Computed values

crystal	symmetry	system	lab value	method	remark	calculated bandgap energy [eV]
β-Ge3N4	P63/m	(0001) surface, 6.2 Å film	-	PBE+D3	-	0.99
delta-GaSe	-	atomically thin sheet, 3 layers	GaSe (P63mc): band gap 2.3 eV (film, 3 layers, 77 K, scanning tunnelling spectroscopy)	PBE0@PBE	-	2.79
Ta2VCo6Ni3	R3m	-	-	DFT-r2SCAN	doubtful	0.00
ilmenite KSbO$_{3}$(11-20) slab	-	10.8 Å film	-	DFT-PBEsol	-	2.41
ScInSiGeO$_{7}$	No. 1	-	-	DFT-HSE06	-	4.89
In2PAs	R3m	(11-20) surface, 6.4 Å film	-	DFT-HSE06	-	1.17
CaZn$_{2}$As$_{2}$(10-11) slab	No. 164	9.7 Å film	-	HSE06@PBE	-	1.50
HfPt$_{3}$Se$_{8}$	No. 10	-	-	DFT-PBE	-	0.00
Ga$_{2}$O$_{3}$	-	(100) surface slab, about 12 Å thick, with Al for the outermost Ga	-	HSE06@PBE	-	4.33
MnP$_{2}$O$_{6}$	No. 162	-	-	DFT-PBE	-	2.41
Rb2SnF6	P-3m1	(10-10) surface, 5.4 Å film	-	HSE06@PBE	-	7.56
LuYNi$_{2}$In(010) slab	No. 38	7.7 Å film	-	DFT-PBEsol	-	0.00
ordered Sc$_{0.6}$In$_{0.4}$N(100) slab	No. 12	14.0 Å film	-	rev-vdW-DF2	-	0.17
CdZn$_{2}$SSe$_{2}$	No. 156	-	-	GLLB-SC	-	2.28
YSc$_{4}$GaN$_{6}$	No. 5	-	-	PBE0	-	2.28
HfSnSi$_{2}$O$_{8}$	No. 119	-	-	DFT-HSE06	-	4.64
wurtzite AlSb	P63mc	(10-10) surface, 15.0 Å film	bulk AlSb (F-43m): band gap 1.6 eV	PBE0@PBE	-	2.19
BaScO$_{2}$I(100) slab	No. 63	6.0 Å film	-	revPBE	-	2.55
rock-salt NaCl	Fm-3m	-	band gap 8.44 eV (rock salt (B1))	PBE+D3(BJ)	-	5.26
Ga$_{2}$AlN$_{3}$(010) slab	No. 44	9.5 Å film	Ga2AlN3 (alloy, P63mc): band gap 4.09 eV (film, photoluminescence peak)	HSE06@PBE	-	3.18
Hg$_{3}$MgS$_{3}$Se	No. 6	-	-	DFT-HSE06	-	1.10
cubic CdSe	No. 216	-	band gap 1.7 eV (sphalerite, 300 K, direct)	DFT-HSE06	-	1.45
CoPd(100) slab	No. 12	17.4 Å film	bulk Pd0.5Co0.5 (alloy): band gap 0 eV (metallic, no gap)	DFT-PBE	-	0.00
Sr$_{2}$SnTiO$_{6}$	No. 225	-	-	mBJ	-	3.58